C5H8N4O (P21/c): calculated and measured properties

### Volume
| source | value | notes |
|---|---|---|
| r²SCAN+rVV10 | 9.21 Å³/atom | calculated |
| lab | 8.95 Å³/atom | 100 K, diffraction |
| lab | 9.65 Å³/atom | 123 K, diffraction |